Simulation summary

A15 IrNb₃, (111) biaxial strain, ε = -2.4% | GGA-PBEsol | cell volume per atom 16 Å3/atom; vs experiment: unstrained IrNb3 (Pm-3n): volume = 16.89 Å³/atom (diffraction)